First-principles data

Crystal & Space group & Case & Method & Remark & Result & experiment \\
\hline
La3CuSiSe7 & P63 & Bi_Se (site 2 of 3), on 1 of 14 sublattice sites & DFT-PBEsol & - & theoretical widest gap in the density of states around EF 0.793 eV; theoretical highest occupied to lowest unoccupied eigenvalue gap 0.000 eV & - \\
In4ClI3 & Cmmm & - & DFT-HSE06 & - & theoretical widest gap in the density of states around EF 1.532 eV; theoretical highest occupied to lowest unoccupied eigenvalue gap 1.532 eV & - \\
Mg3Sn2ZnO6 & Pm & - & DD-r²SCANH & - & theoretical widest gap in the density of states around EF 3.683 eV; theoretical highest occupied to lowest unoccupied eigenvalue gap 3.683 eV & - \\
monoclinic tungsten(VI) oxide & P21/c & Ir_W (site 2 of 2), on 1 of 8 sublattice sites & DFT-HSE06 & doubtful & theoretical widest gap in the density of states around EF 0.673 eV; net magnetic moment of the simulation cell (spin only) 2.999 Bohr magnetons; maximum spin magnetic moment on a single atom 1.413 Bohr magnetons & undoped WO3 (monoclinic, P21/c): band gap = 2.8 eV \\
Sn3SiO8 & Immm & - & DFT-HSE06 & - & theoretical widest gap in the density of states around EF 3.401 eV; theoretical highest occupied to lowest unoccupied eigenvalue gap 3.401 eV & - \\
ZnAs2F12 & P-1 & - & HSE06+D3(BJ) & - & theoretical widest gap in the density of states around EF 6.287 eV; theoretical highest occupied to lowest unoccupied eigenvalue gap 6.287 eV & - \\
Sr2SnO4 (strontium orthostannate) & Pbam & V_Sr⁰, supercell of 28 atoms & DFT-PBEsol & - & theoretical widest gap in the density of states around EF 2.497 eV; theoretical highest occupied to lowest unoccupied eigenvalue gap 0.000 eV & undoped Sr2SnO4 (Cmce): optical gap = 4.6 eV (roughly, at an unstated temperature, by optical absorption) \\
In7GaTe4Se4 & Pm & - & r²SCAN+D4 & - & theoretical widest gap in the density of states around EF 0.507 eV; theoretical highest occupied to lowest unoccupied eigenvalue gap 0.507 eV & - \\
SbBO3 & - & sheet & DFT-HSE06 & - & theoretical widest gap in the density of states around EF 5.047 eV; theoretical highest occupied to lowest unoccupied eigenvalue gap 5.047 eV & - \\
Ca2ScSbO6 & P21/c & Bi substituting for Sb, 1 in 4 & DFT-HSE06 & - & theoretical widest gap in the density of states around EF 4.186 eV; theoretical highest occupied to lowest unoccupied eigenvalue gap 4.186 eV & - \\
vysotskite (palladium sulfide) & - & - & PBE0 & - & theoretical widest gap in the density of states around EF 1.542 eV; theoretical highest occupied to lowest unoccupied eigenvalue gap 1.542 eV & band gap = 1.6 eV \\
LiScI4 & C2/m & - & HSE06+D3(BJ) & - & theoretical widest gap in the density of states around EF 2.544 eV; theoretical highest occupied to lowest unoccupied eigenvalue gap 2.544 eV & - \\